Compound  Space group  Case  Theory  Remark  Result  expt.
Hf5C2N3(110) surface  I4/mmm, #139  9.1 Å film  DFT-PBEsol  -  vacuum work function 2.74 eV  -
Al3GaAs4  P3m1  -  DFT-PBEsol  -  average volume per atom 22.8 Å³ per atom  -
chalcopyrite MgSiAs2(110) surface  -  8.4 Å film  DFT-PBE  -  specific surface energy 0.61 J/m^2  -
CoSi  -  slab model of the (001) surface, about 9 Å thick, with Pd for the outermost Co  DFT-r2SCAN  -  vacuum work function 4.63 eV  -
CdFeBr4  C2/m  sheet, 2 layers  DFT (LDA)  -  vacuum work function 5.30 eV  -
InGaNAs(11-20) surface  P3m1, #156  5.4 Å film  r2SCAN+D3(BJ)  -  ionisation energy 4.92 eV  -
GaAl2As3(010) surface  Imm2, #44  6.0 Å film  DFT-PBEsol  -  electron affinity (EA) 4.97 eV  -
WMoS3Se  Pm, #6  -  optB86b-vdW  doubtful  electron band mass 0.57 m_e  -
Hf2CN  P-3m1, #164  -  SCAN  -  D(E) averaged from about 0.4 eV below to about 0.4 eV above EF 0.275 states/eV per atom  -
Na2Zn2S3  P21/c  -  DFT-PBEsol  -  cell length a 6.881 Å; b-axis lattice constant 7.053 Å; c-axis length 6.911 Å; theoretical density 3.077 g/cm^3; average distance from each atom to its closest neighbor 2.431 Å; β (conventional cell) 118.6 deg  -
Bi2Te3  -  sheet  DFT-HSE06  -  computed max. energy gap near EF 1.441 eV; computed E_LUMO − E_HOMO 1.441 eV  -
Co  Fm-3m, #225  -  DFT-PBEsol  -  D(E) averaged from about 0.4 eV below to about 0.4 eV above EF 1.137 states/eV per atom; spin polarization around the Fermi energy -61.10 %; maximum site-projected spin moment 1.685 μB; ħω_p (directional average) 7.509 eV; direction-averaged ρλ 4.466 10⁻¹⁶ Ω m²  Co (P63/mmc): plasma energy = 3.97 eV (Drude fit by eye to infrared optical constants), product of resistivity and mean free path = 12.2 10⁻¹⁶ Ω m² (film, by Fuchs' model, Fuchs-Sondheimer fit of resistivity against thickness); Co (cubic close-packed (fcc), nanocrystalline, Fm-3m): ordered moment = 1.8 μB (film, 21.6 nm, for Co, 300 K, SQUID magnetometry)
anticotunnite Na2S(001) surface  -  16.6 Å film  DFT-PBEsol  -  specific surface energy 0.41 J/m^2  -
InGaSSe  R3m, #160  2D sheet, 2 layers  r2SCAN+D3(BJ)  doubtful  ionisation energy 6.47 eV  -
MoSe2  -  2D sheet  DFT-PBEsol  -  computed max. energy gap near EF 1.570 eV; computed E_LUMO − E_HOMO 1.570 eV  -
Ga6As2PSb3  P31m, #157  -  PET-OMat-S (machine-learned potential)  -  E_f -0.20 eV/atom  -
Al2InGa9N12  Cm, #8  neutral nitrogen-site vacancy (site 1 of 8), 24-atom cell, from the pure elements  DFT-PBEsol  -  ΔEf 3.72 eV  -
GeSi4  Cm, #8  neutral silicon self-interstitial, 30-atom cell  BLYP  -  computed max. energy gap near EF 0.261 eV; computed E_LUMO − E_HOMO 0.093 eV  Si0.8Ge0.2 (alloy, amorphous): optical gap = 1.62 eV (film, hydrogenated (a-Si1-xGex:H), glow discharge)
Ge2CSi3N8  Pm, #6  -  DFT-PBEsol  -  hole effective mass (harmonic mean over directions) 1.169 m_e  -
SeS2  C2, #5  -  DFT (LDA)  doubtful: it relaxed to a cell whose proportions differ from the given one's by over 8%  average volume per atom 21.2 Å³ per atom  -
La2YLuO6(11-20) surface  P3m1, #156  5.7 Å film  DFT-PBE  doubtful: the cell's symmetry or starting geometry may have kept it from a lower structure  electron affinity (EA) 1.47 eV  -
AgInS2  R-3m  (11-20) surface, 7.6 Å film  DFT-PBE  -  specific surface energy 0.10 J/m^2  -
Si2CGe  P3m1, #156  -  DFT-PBEsol  -  D(E) averaged from about 0.2 eV below to about 0.2 eV above EF 0.201 states/eV per atom  -
CdZn2Te3(11-20) surface  P3m1, #156  4.3 Å film  DFT (LDA)  -  electron affinity (EA) 3.35 eV  -
Hf2ZrC3  P-3m1  (10-10) surface, 11.3 Å film  DFT-PBEsol  -  average distance from each atom to its closest neighbor 2.212 Å; film thickness (nucleus to nucleus) 10.02 Å; shortest interatomic contact 2.126 Å  -
BiSb3S3Te3  -  2D sheet  WC  doubtful  electron affinity (EA) 4.75 eV  -
InGaSe3  R3m, #160  2D sheet, 1 layer  PBE+D3(BJ)  -  electron band mass 0.15 m_e  -
SnZnSe2  R3m, #160  bismuth replacing selenium (next to 3 Sn), 1 in 14  PBE+D3(BJ)  -  substitution energy E_sub 0.99 eV  -
LiYAlSi2  Imm2, #44  -  DFT-PBE  -  cell length a 4.029 Å; b-axis lattice constant 5.555 Å; c-axis length 8.560 Å; theoretical density 3.103 g/cm^3; average distance from each atom to its closest neighbor 2.648 Å; shortest interatomic contact 2.392 Å  -
AgGaNBr(11-20) surface  R3m, #160  10.0 Å film  r2SCAN+D3(BJ)-ATM+SOC  doubtful: it includes the strain energy of another functional's geometry  specific surface energy 0.43 J/m^2  -
FeSeS  Pmn21  -  DFT-PBEsol  -  E_f -0.57 eV/atom  -
GaP  -  slab model of the (110) surface, about 12 Å thick, with As for the outermost P  DFT-PBEsol  -  electron affinity (EA) 4.08 eV  -